Task: estimate the r2SCAN result for scandium oxide (space group C2/m, No. 12).
Answer: computed E_g^dir 4.50 eV
Experimentally, Sc2O3 (Ia-3) has a band gap of 6.3 eV.

Task: estimate the HSE06 result for CsRbTlAsTe3 (space group P213).
Answer: computed E_g^dir 1.94 eV

Task: estimate the HSE06 result for Ca3Cu2Zn2Sb4 (space group P-3m1, No. 164).
Answer: computed E_g^dir 0.20 eV

Q: What does HSE06 give for CsInWO4BrCl (space group Cmce, No. 64)?
A: The computed E_g^dir is 4.83 eV, the computed E_gap with SO coupling is 4.72 eV, the density ρ is 4.64 g/cm^3 and the energy above the convex hull of competing phases is 5 meV atom⁻¹.